Calculated properties

Compound & Space group & expt. & Functional & Result \\
\hline
LuNi4Au & F-43m & - & r²SCAN & Ni-site μ$_{spin}$ magnitude (incl. SOC) 0.30 Bohr magnetons; net μ$_{spin}$ (SOC) 0.98 μB per formula unit \\
Li$_2$MoBr$_6$ & R$\bar{3}$, #148 & - & HSE06 & calculated E$_g$^dir 1.26 eV \\
Cs$_2$Au$_2$TiTe$_4$ & C222, #21 & - & r2SCAN+rVV10 & per-atom electron population of the occupied Te(5s) states 1.8; Te 5s-band center vs. VBM (occupied states) -11.21 eV; per-atom electron population of the occupied Te(5p) states 4.7; Te 5p-band center vs. VBM (occupied states) -2.50 eV \\
Y$_5$SiSe$_4$ & I4/m, #87 & - & r²SCAN & silicon electric field gradient (V$_{zz}$) 1.45 ×10²¹ V/m²; EFG asymmetry parameter η at the Si site 0.00; selenium electric field gradient (V$_{zz}$) 1.95 ×10²¹ V/m²; EFG asymmetry parameter η at the Se site 0.44 \\
Cs$_2$KAuF$_6$ & Fm$\bar{3}$m, #225 & - & r²SCAN & cesium electric field gradient (V$_{zz}$) 0.00 ×10²¹ V/m²; potassium electric field gradient (V$_{zz}$) 0.016 ×10²¹ V/m²; EFG asymmetry parameter η at the K site 0.00; magnitude of the K quadrupole coupling constant 0.023 MHz; highest K NQR frequency 0.012 MHz; gold electric field gradient (V$_{zz}$) 0.00 ×10²¹ V/m² \\
Ca3Rh2Bi4 & C2/m & - & r2SCAN+rVV10 & D(E$_F$) 0.43 per eV per atom \\
La$_2$MgSn & P4/mmm, #123 & - & r²SCAN & D(E$_F$) 0.64 per eV per atom \\
SmSnF$_7$ & P2$_1$/c, #14 & - & r²SCAN & energy separation ΔE to the next valence band 0.00 eV \\
HfZrCO & R3m, #160 & - & r²SCAN & stiffness coefficient c$_{11}$ 390 GPa; stiffness coefficient c$_{12}$ 133 GPa; stiffness coefficient c$_{13}$ 137 GPa; stiffness coefficient c$_{33}$ 338 GPa; stiffness coefficient c$_{44}$ 128 GPa; stiffness coefficient c$_{14}$ 21.8 GPa \\
Ca$_2$Pd$_3$Sn$_5$ & Cmc2$_1$, #36 & - & r²SCAN & calculated bandgap 0.00 eV \\
Ti$_3$NSe$_3$ & P2$_1$/m, #11 & - & r²SCAN & PDOS(E$_F$) of titanium 3d orbitals per eV per atom of Ti 0.72; PDOS(E$_F$) of nitrogen 2p orbitals per eV per atom of N 0.044; PDOS(E$_F$) of selenium 4p orbitals per eV per atom of Se 0.079 \\
MgCd(NO$_2$)$_4$·2H$_2$O & C2/c, #15 & - & r²SCAN & energy above the convex hull 99 meV atom⁻¹; cohesive energy 3.80 eV per atom; crystallographic density D$_x$ 2.51 g/cm^3 \\
Ag2CO3 & P31c & Ag2CO3 (P21/m): formation enthalpy -0.8737 eV/atom (powder, 298 K, standard thermochemical value) & r²SCAN & ΔH$_f$ -0.82 eV per atom \\
Sc$_2$N & R$\bar{3}$m, #166 & - & HSE06 & size of the largest magnetic moment inside any scandium atomic sphere 0.23 Bohr magnetons \\
Fe$_2$Co$_5$ & C2/m, #12 & - & r²SCAN & stiffness coefficient c$_{46}$ 1.8 GPa \\
Au$_5$In$_3$ & Cmcm, #63 & - & r²SCAN & interband contribution to ε$_2$ at 3 eV 6.0; interband contribution to ε$_2$ at 5 eV 4.2 \\